Calculations on HgHfF6 [Fm-3m] with PET-MAD-S 1.6 (machine-learned potential) yield a V/N of 20 Å³ per atom. Calculations on orthorhombic Ta₂NbSi [Ama2, orthorhombic] with PET-MAD-S 1.6 (machine-learned potential) yield a V/N of 17 Å³ per atom. With LDA, we obtain for tetragonal Cs₂PoBrCl₅ [I4mm, tetragonal] a V/N of 30 Å³ per atom. Calculations on hexagonal V₂Se₃Te [P6̄m2, hexagonal] with r2SCAN+D3(BJ) yield a V/N of 22 Å³ per atom. With HISS, we obtain for monoclinic InGa₂ [C2/m, monoclinic] a V/N of 21 Å³ per atom. With MACE-MPA-0 (machine-learned potential), we obtain for cubic HfIn₃N₄ [Pm3̄m, cubic] (under biaxial strain of +0.8% in the (110) plane) a V/N of 13 Å³ per atom. Calculations on cubic TaNb [Fd3̄m, cubic] with LDA yield a V/N of 17 Å³ per atom. With r2SCAN+D3(BJ), we obtain for rhombohedral HfS₂ [R3̄m, rhombohedral] (uniaxial [0001] strain of -1%) a V/N of 22 Å³ per atom. With r2SCAN, we obtain for trigonal Hf₂CoPtGe₂ [P3m1, trigonal] a V/N of 17 Å³ per atom. With PET-OMat-S (machine-learned potential), we obtain for monoclinic InBPSb [P2₁/m, monoclinic] a V/N of 22 Å³ per atom. Calculations on trigonal Ru₃PtNi₂ [P3m1, trigonal] with AM05 yield a V/N of 13 Å³ per atom. With MACE-MPA-0+D3(BJ) (machine-learned potential), we obtain for ZrRhBi [F-43m] (+1% biaxial strain in the (001) plane) a V/N of 22 Å³ per atom. With PBEsol, we obtain for LaCdZnAl2 [I-4m2] a V/N of 21 Å³ per atom. Calculations on orthorhombic Ta₃In [Cmmm, orthorhombic] with PET-OMat-S (machine-learned potential) yield a V/N of 19 Å³ per atom. Calculations on tetragonal SbSO [I4/mmm, tetragonal] (uniaxial [110] strain of -1%) with PBEsol yield a V/N of 17 Å³ per atom. Experimentally, NbTe2 (C2/m) at ambient pressure has a volume of 26.20 Å³/atom (diffraction). Calculations on 1T-NbTe₂ (under 1 GPa pressure) with HSE06+D3(BJ) yield a V/N of 24 Å³ per atom. Calculations on tetragonal HfZrSi [P4/nmm, tetragonal] with r2SCAN yield a V/N of 19 Å³ per atom. With MACE-MPA-0 (machine-learned potential), we obtain for tetragonal ZnLaSn [P4/nmm, tetragonal] a V/N of 26 Å³ per atom. Calculations on tetragonal Mg₄ZnO₅ [I4/mmm, tetragonal] with rigid-ion Morse (force field) yield a V/N of 9 Å³ per atom. With MACE-MPA-0 (machine-learned potential), we obtain for LaTaN2O [Ima2] a V/N of 13 Å³ per atom. Calculations on rhombohedral Ca₃La₂ [R3̄m, rhombohedral] (under 8 GPa pressure) with HISS yield a V/N of 33 Å³ per atom. With HISS+SOC, we obtain for tetragonal TiZnBi [I4/mmm, tetragonal] a V/N of 20 Å³ per atom. Calculations on tetragonal HfTiN₂O [I4mm, tetragonal] with r2SCAN+rVV10 yield a V/N of 16 Å³ per atom. With HSE06, we obtain for tetragonal Sc₂MnAgC [P4/mmm, tetragonal] (uniaxial [001] strain of +0.5%) a V/N of 17 Å³ per atom.